| Crystal | Symmetry | System | Method | Remark | Result | experiment |
|---|---|---|---|---|---|---|
| Co₂Hf | #227 | neutral interstitial H atom (Hᵢ), simulation box of 24 atoms | DFT-PBEsol | - | electronic DOS in a window of about ±0.4 eV centered on the Fermi energy 1.221 states/eV per atom; spin polarization P close to the Fermi level -16.18 %; largest atomic spin magnetic moment 0.434 μB | - |
| NbPdSi | Pnma | - | DFT-PBE | - | lattice parameter along the a axis 6.483 Å; cell parameter along the b axis 3.776 Å; unit-cell parameter c 7.497 Å; ρ_calc 8.231 g/cm^3; average nearest-neighbour interatomic distance 2.519 Å; closest atom–atom distance 2.428 Å | a = 6.43, b = 3.767, c = 7.444 Å (Guinier powder X-ray diffraction, on the paper's own axes) |
| Fe2RhCo | P4/mmm | (110) surface, 8.2 Å film | PW91 | doubtful: it includes the strain energy of another functional's geometry | surface energy γ 2.3 J/m² | - |
| ordered In₀.₅Al₀.₅Sb₀.₅As₀.₅ | #156 | (112̄0)-oriented surface, film thickness 6.6 Å | PET-MAD-S 1.6 (machine-learned potential) | - | surface energy γ 0.6 J/m² | - |
| BInP₂ | #160 | (112̄0)-oriented surface, film thickness 5.4 Å | DFT-PBEsol | - | average nearest-neighbour interatomic distance 2.071 Å; slab thickness d between the centres of the outermost atoms 4.336 Å; closest atom–atom distance 1.902 Å | - |
| ordered Na₀.₅Li₀.₅I₃O₈ | #81 | - | AM05 | - | atomic volume 15 A^3/atom | - |
| CoNi₂Si₆ | #12 | neutral Si-on-Co antisite (Si_Co), simulation box of 36 atoms | DFT-r2SCAN | - | electronic DOS in a window of about ±0.4 eV centered on the Fermi energy 0.245 states/eV per atom | - |
| L10 CoPt | #123 | - | MEAM (force field) | - | atomic volume 14 A^3/atom | volume = 13.34 Å³/atom (diffraction) |